Compound, Space group, Case, Theory, Remark, Result, experiment
KNbO3, Pm-3m, -, PBEsol, -, cell volume per atom 12.6 Å^3/atom, KNbO3 (P4mm): volume = 12.98 Å³/atom (diffraction)
AcBr3, P63/m, -, r2SCAN, without LO-TO splitting, highest Γ-point phonon frequency 150 1/cm, -
zinc-blende gallium arsenide, "F-43m, cubic", uniaxially strained by +1% along [110], PBE, without LO-TO splitting, highest Γ-point phonon frequency 257 1/cm, unstrained GaAs (F-43m): highest zone-centre phonon = 268.2 cm⁻¹ (far-infrared ellipsometry)
vanadium sesquioxide, "R-3m, rhombohedral", pressure: 2 GPa, PBE, -, N(E) within ~0.2 eV of EF 0.383 states/eV per atom, -
cadmium sulfide, "P6_3/mmc, hexagonal", -, r²SCAN+rVV10, without LO-TO splitting, highest Γ-point phonon frequency 278 1/cm, "CdS (F-43m): highest zone-centre phonon = 246 cm⁻¹ (film, 4.1 nm, 100 K, in situ resonant Raman)"
In3GaAs4, R3m, "+1.6% biaxial strain in the (0001) plane, other dimensions held", LDA, -, theoretical electronic band gap 0.00 eV, "unstrained In3GaAs4 (alloy, F-43m): band gap = 0.57 eV (13 K, photoluminescence)"
TiGeSiO6, P2, -2.4% uniaxial strain along [001], rigid-ion Morse (force field), -, E_strained − E_unstrained 2.603 meV/atom; uniaxial stress (tension positive) -2.059 GPa, -
GeMg2O6Ti, "R3, rhombohedral", "(0001) biaxial strain, ε = -3%", LDA, -, E_strained − E_unstrained 25.56 meV/atom; mean in-plane stress σ∥ (positive = tensile) -14.08 GPa, -
AlB2-type scandium diboride, -, uniaxially strained by +2% along [11-20], PBE, without LO-TO splitting, highest Γ-point phonon frequency 751 1/cm, -
ordered Sc0.5Ga0.5N, "P3m1, trigonal", -, PBE, -, cell volume per atom 13.2 Å^3/atom, -
ordered W0.125Mo0.875N, "P-6m2, hexagonal", "(0001) biaxial strain, ε = +0.8%", PBE, -, length of lattice vector a 2.882 angstrom; lattice constant c 22.73 angstrom; ρ 9.826 g cm⁻³; average nearest-neighbor distance 2.167 angstrom; shortest bond length from W to its first coordination sphere 2.144 angstrom; longest W–neighbour distance in the first coordination sphere 2.144 angstrom, -
lead sulfate, "Pmn2_1, orthorhombic", -, PBEsol, -, ρ 5.629 g cm⁻³; average nearest-neighbor distance 1.650 angstrom; length of lattice vector a 7.331 angstrom; unit-cell parameter b 4.916 angstrom; lattice constant c 4.964 angstrom; mean Pb-site bond distance (CN = 6) 2.621 angstrom, "PbSO4 (anglesite, Pnma): density = 6.2 g/cm³ (given as specific gravity)"